Computed values

r2SCAN gives silicon at the germanium position in tetragonal Ge2 Pd1 Y1 Zn1 in I4̄m2, tetragonal (on 1 of 10 sublattice sites) an a-axis lattice constant of 4.090 Å, a c lattice constant of 10.68 Å, an avg. dopant–NN distance (5 neighbors) of 2.424 Å and a relative change in volume per atom of -0.655 %. r2SCAN gives Ge substituting for Ga in Mg2GaPN4 in Pmn21 (1 in 4) an a-axis lattice constant of 6.276 Å, a b of 5.604 Å, a c lattice constant of 5.045 Å, an avg. dopant–NN distance (4 neighbors) of 2.041 Å and a relative change in volume per atom of 1.019 %. HSE06 predicts that arsenic at the selenium position in monoclinic Fe1 Rb1 Se2 in C2/c, monoclinic (on 1 of 16 sublattice sites) has an a-axis lattice constant of 7.635 Å, a b of 12.39 Å, a c lattice constant of 5.803 Å, an avg. dopant–NN distance (2 neighbors) of 2.403 Å and a relative change in volume per atom of 0.111 %. Experiment gives B4 Hf1 Ir3 (P63/m) a = 7.548, c = 3.487 Å (diffraction). r2SCAN predicts that hexagonal B4 Hf1 Ir3 in P6₃/m, hexagonal has an a-axis lattice constant of 7.581 Å and a c lattice constant of 3.507 Å. r2SCAN gives orthorhombic Pd4 Sr2 Zn5 in Fmmm, orthorhombic an a-axis lattice constant of 5.531 Å, a b of 9.794 Å and a c lattice constant of 15.84 Å. r2SCAN gives aluminum at the gallium position (site 2 of 5) in monoclinic As4 Ga5 Sb1 in Cm, monoclinic (on 1 of 15 sublattice sites) an a-axis lattice constant of 7.054 Å, a b of 4.077 Å, a c lattice constant of 16.80 Å, an avg. dopant–NN distance (4 neighbors) of 2.473 Å and a relative change in volume per atom of -0.123 %. r2SCAN gives Ga substituting for Tl (site 1 of 2) in FrTlCl3 in Fm-3m (1 in 8) an a-axis lattice constant of 11.14 Å, an avg. dopant–NN distance (6 neighbors) of 2.400 Å and a relative change in volume per atom of -1.928 %. r2SCAN predicts that Li substituting for Ga (5-fold site) in Sr2MgGa3Al4 in C222 (1 in 9) has an a-axis lattice constant of 6.195 Å, a b of 6.184 Å, a c lattice constant of 11.48 Å, an avg. dopant–NN distance (5 neighbors) of 2.653 Å and a relative change in volume per atom of 0.371 %. Measurements on Ba5 Li1 Nb4 O15 (R-3m) find a = 5.801, c = 35.675 Å (298 K, diffraction). r2SCAN predicts that rhombohedral Ba5 Li1 Nb4 O15 in R3̄m, rhombohedral has an a-axis lattice constant of 5.804 Å and a c lattice constant of 35.74 Å. PBEsol predicts that iridium at the cobalt position (next to 9 Co and 3 Ni) in rhombohedral Co4 Ni1 Pd2 in R3m, rhombohedral (Ir doping level: 25%) has an a-axis lattice constant of 2.618 Å, a c lattice constant of 43.81 Å, an avg. dopant–NN distance (12 neighbors) of 2.605 Å and a relative change in volume per atom of 4.886 %. HSE06 predicts that Rb2SnZn2Te4 in C2/m has an a-axis lattice constant of 16.95 Å, a b of 4.504 Å, a c lattice constant of 8.716 Å, a density ρ of 4.933 g/cm³, a mean NN distance of 2.949 Å and a conventional unit-cell parameter β of 109.6 °. PBEsol predicts that tetragonal C3 N3 Ti4 V2 in P4mm, tetragonal has an a-axis lattice constant of 2.954 Å and a c lattice constant of 12.67 Å. PBEsol gives rhombohedral Al1 Co1 Ti2 in R3m, rhombohedral an a-axis lattice constant of 2.846 Å, a c lattice constant of 24.93 Å, a density ρ of 5.175 g/cm³, a mean NN distance of 2.545 Å and a shortest interatomic distance of 2.448 Å. PBEsol gives nickel at the silver position in monoclinic silver carbonate (on 1 of 12 sublattice sites) an a-axis lattice constant of 3.144 Å, a b of 9.537 Å, a c lattice constant of 4.944 Å, an avg. dopant–NN distance (3 neighbors) of 2.015 Å and a relative change in volume per atom of -0.906 %. r2SCAN predicts that antimony at the tellurium position (site 3 of 4) in trigonal Cd2 Se1 Te2 Zn1 in P3m1, trigonal (on 1 of 16 sublattice sites) has an a-axis lattice constant of 4.409 Å, a c lattice constant of 21.93 Å, an avg. dopant–NN distance (4 neighbors) of 2.747 Å and a relative change in volume per atom of -0.296 %. r2SCAN predicts that indium at the silicon position in tetragonal Hf1 Ni2 Si2 in I4/mmm, tetragonal (on 1 of 10 sublattice sites) has an a-axis lattice constant of 3.766 Å, a c lattice constant of 9.724 Å, an avg. dopant–NN distance (5 neighbors) of 2.462 Å and a relative change in volume per atom of 3.385 %.